Compound, Space group, System, Theory, Remark, Result, expt.
uranium titanium oxide (UTi2O6), C2/m, "(110)-oriented surface, 10.3 Å thick", r²SCAN, -, maximum atom-resolved spin moment 1.658 μB, -
Cd4MnS4Se, I-4, "(100)-oriented surface, 9.2 Å thick", PBEsol, -, maximum atom-resolved spin moment 4.020 μB, -
KIrF6, R-3m, -, r2SCAN+SOC, -, maximum atom-resolved spin moment 1.192 μB; highest atom-resolved orbital moment m_L in absolute value 0.094 μB, -
rubidium cobalt iodide (Rb2CoI4), P21/m, -, rSCAN, -, maximum atom-resolved spin moment 2.457 μB, -
AuSi15C16, Cm, -, r2SCAN+rVV10, -, maximum atom-resolved spin moment 0.384 μB, -
CrIr3, Pm-3m, -, vdW-DF-C09, -, maximum atom-resolved spin moment 1.514 μB, -
strontium ruthenium osmium oxide (SrRuOsO6), P312, "(11-20)-oriented surface, 10.5 Å thick", r²SCAN, -, maximum atom-resolved spin moment 0.900 μB, -
Sr2FeReO6, I4/m, "(100) surface, 8.3 Å film", r²SCAN, doubtful, maximum atom-resolved spin moment 3.648 μB, -
BaRhSbO6, P312, -, PBEsol, -, maximum atom-resolved spin moment 0.914 μB, -
perovskite ScVO3, -, -, optB88-vdW, -, maximum atom-resolved spin moment 1.762 μB, -
Sr2CoTeO6, P21/c, -, r2SCAN+rVV10, -, maximum atom-resolved spin moment 2.627 μB, "ordered moment 2.25 μB (for Co, 4 K, neutron powder diffraction)"
CuSiO3 (copper metasilicate), Pmma, -, optB88-vdW+U, not the ground state, maximum atom-resolved spin moment 0.728 μB, -
β-magnesium molybdate, C2/m, "gallium dopant on a magnesium site (Ga_Mg) (site 2 of 2), 25% Ga-doped", r²SCAN, "doubtful: differences from other cells or methods may come from unequal k-meshes, smearings or other settings", maximum atom-resolved spin moment 0.173 μB, -
barium copper chromium telluride (BaCuCrTe3), P21/m, "(010)-oriented surface, 4.2 Å thick", PBEsol, -, maximum atom-resolved spin moment 3.038 μB, -
copper manganese selenide (Cu4MnSe4), I-42m, "(001)-oriented surface, 5.6 Å thick", HSE06, -, maximum atom-resolved spin moment 4.093 μB, -
RbMnO6I, P312, -, r²SCAN, -, maximum atom-resolved spin moment 2.808 μB, -
K2PuCl6, C2/m, "(110) surface, 11.7 Å film", HSE06, -, maximum atom-resolved spin moment 4.249 μB, -
intermetallic Y4FeZn3, P4/mmm, -, r²SCAN, -, maximum atom-resolved spin moment 2.823 μB, -
intermetallic Fe6Co5Ni, -, "(10-10)-oriented slab, approximately 10 Å thick, {211} in cubic notation, with ruthenium replacing the outermost iron", PBEsol, -, maximum atom-resolved spin moment 2.817 μB, -
Rb4IrO4, C2/m, -, LDA, -, maximum atom-resolved spin moment 1.532 μB, -
OsHBr4Cl2, P-1, -, HSE06+D3, -, maximum atom-resolved spin moment 2.047 μB; ΔE_mix vs. C2/m OsHBr6 and C2/m OsHCl6 1.428 meV/atom, -
GdBi2O4Cl, P4/mmm, -, TM, -, maximum atom-resolved spin moment 6.746 μB, -
SrFeO6I, P312, -, HISS, not the ground state, maximum atom-resolved spin moment 4.240 μB, -
Li2NbVSe4, P-6m2, "(11-20) surface, 8.6 Å film", HSE12s, doubtful, maximum atom-resolved spin moment 1.937 μB, -
Mn2TiS4, Cm, -, HSE12, -, maximum atom-resolved spin moment 3.963 μB, -
Si2N2O (disilicon dinitride oxide), Cmc21, "antimony dopant on an oxygen site (Sb_O), 25% Sb-doped", HSE06, doubtful, maximum atom-resolved spin moment 0.324 μB, -
VMoF6, R-3, -, HSE06, -, maximum atom-resolved spin moment 2.002 μB, -
intermetallic FePd2Au, P4/mmm, -, HISS, -, maximum atom-resolved spin moment 3.523 μB, -
Ba2La2CoTe2O12, R-3, -, LDA+U, -, maximum atom-resolved spin moment 2.747 μB, "ordered moment 0.63 μB (for Co, 1.6 K, powder neutron diffraction)"
SrCoGe2O6, C2/c, -, r2SCAN+rVV10, -, maximum atom-resolved spin moment 2.667 μB, -
Ni2GeO4, Fd-3m, -, mBJ, -, maximum atom-resolved spin moment 1.781 μB, "ordered moment 2.2 μB (cubic, for Ni, 4.2 K)"
Cs2PuO2Cl4 (cesium plutonyl chloride), C2/m, -, PBEsol, -, maximum atom-resolved spin moment 1.632 μB, -